How well do first-principles methods describe KZn(HPO4)(H2PO4)·H2O (P-1)?

Volume: experiment: 11.41 Å³/atom (298 K, diffraction) | calculated: r2SCAN 11.23 Å³/atom; r2SCAN+rVV10 10.85 Å³/atom